Simulation summary

According to PBE+D3(BJ), P substituting for Se in 1T-SnSSe (under +0.75% of biaxial strain in the (0001) plane, 16.7% P) has a calculated widest gap near the Fermi level of 0.268 eV and a calculated gap between filled and empty levels of 0.000 eV. Experimentally, SnSSe (alloy, P-3m1) has a band gap of 1.59 eV (nanostructure, diffuse reflectance).
At the LAK level, the neutral C self-interstitial in 4H-SiC (32-atom cell) (remark: doubtful: the moment doesn't fit the electron count, so bands are partly filled on this k-mesh) shows a calculated widest gap near the Fermi level of 0.921 eV and a calculated gap between filled and empty levels of 0.000 eV. In the lab, undoped SiC (4H, P63mc) shows a band gap of 3.23 eV (indirect).
According to HSE06, Ge1 O6 Si2 (C2) has a calculated widest gap near the Fermi level of 6.467 eV and a calculated gap between filled and empty levels of 6.467 eV.
According to PBE, Cl substituting for O (site 2 of 3) in ordered Mg$_{0.75}$Cd$_{0.25}$O (P4/mmm) (under -1% of biaxial strain in the (001) plane, 1 in 16) has a calculated widest gap near the Fermi level of 0.480 eV and a calculated gap between filled and empty levels of 0.000 eV.
According to PBE0@PBE, B1 Ba1 F2 In1 O3 (P-62c) has a calculated widest gap near the Fermi level of 6.296 eV and a calculated gap between filled and empty levels of 6.296 eV.
At the optB86b-vdW level, ordered Sc$_{0.5}$Al$_{0.5}$N (Cm) shows a calculated widest gap near the Fermi level of 0.800 eV and a calculated gap between filled and empty levels of 0.800 eV.
At the r2SCAN level, dolomite-type SrB$_2$SnO$_6$ shows a calculated widest gap near the Fermi level of 4.616 eV and a calculated gap between filled and empty levels of 4.616 eV.
According to PBE+D4, wurtzite ZnS (P63mc) has a calculated widest gap near the Fermi level of 2.060 eV and a calculated gap between filled and empty levels of 2.060 eV. In the lab, ZnS (P63mc) shows a band gap of 3.91 eV (2H, 2 K, gap at Gamma).
According to PBE, Zn2SiO4 (I-42d) has a calculated widest gap near the Fermi level of 2.644 eV and a calculated gap between filled and empty levels of 2.644 eV. In experiments on Zn2SiO4 (willemite, R-3), the band gap is 5.4 eV.
At the HSE06@PBE level, a neutral vacancy on the O sublattice (site 2 of 4) in ordered Sn$_{0.5}$Si$_{0.5}$O$_2$ (P2$_1$) (24-atom cell) shows a calculated widest gap near the Fermi level of 4.257 eV and a calculated gap between filled and empty levels of 4.257 eV.
At the PBE+D3 level, a neutral Se vacancy in trigonal Se (P3121) (27-atom cell) (remark: doubtful) shows a calculated widest gap near the Fermi level of 0.271 eV. Experiment gives undoped Se (P3121) a band gap of 1.8 eV (298 K).
At the AM05 level, Bi substituting for Nb in NbO2 (I41/a) (1 in 8) shows a calculated widest gap near the Fermi level of 1.358 eV and a calculated gap between filled and empty levels of 0.000 eV. Experimentally, NbO2 (distorted rutile, body-centred tetragonal, I41/a) has a band gap of 0.85 eV (film, optical absorption).